Simulation summary

[r²SCAN] BeZnSi2P4 (space group I-4): static dielectric constant = 11
[r²SCAN] AlIn₃Cu₄Se₈ (space group P1, #1): static dielectric constant = 13
[PBEsol+U] inverse spinel nickel aluminum oxide (space group Imma, #74): static dielectric constant = 9 [lab value: NiAl2O4 (alloy, Fd-3m): static permittivity = 8.04 (microwave measurement)]
[r2SCAN and r2SCAN+rVV10] rock-salt calcium telluride: static dielectric constant = 11